tetragonal TlInSe2 in I4/mcm was studied in r2SCAN+rVV10, where its V/N equals 28 A^3/atom. Experimentally, it has a volume of 27.77 Å³/atom (diffraction).
Within a learned potential, Reuss's bound at 300 K, on a structure that the potential relaxed and DFT didn't, γ-lithium iron dioxide is found to have a Reuss bulk modulus at 300 K from a machine-learning interatomic potential of 123.3 GPa. In experiments on LiFeO2 (disordered rock salt, Fm-3m), the bulk modulus is 152.8 GPa (300 K, synchrotron powder XRD).
Ca2AlVO6 (calcium aluminum vanadium oxide) in R-3, no. 148 was studied in DFT-r2SCAN, where its total magnetic moment per atom equals 0.0 Bohr magnetons per atom.
Within DFT-r2SCAN, K3Be2ZnSb3 (potassium beryllium zinc antimonide) in P-6m2, no. 187 is found to have a ρ of 3.58 g cm⁻³, a decomposition energy (negative if stable) of 43 meV per atom and a cohesive energy (E_coh) of 2.53 eV atom⁻¹.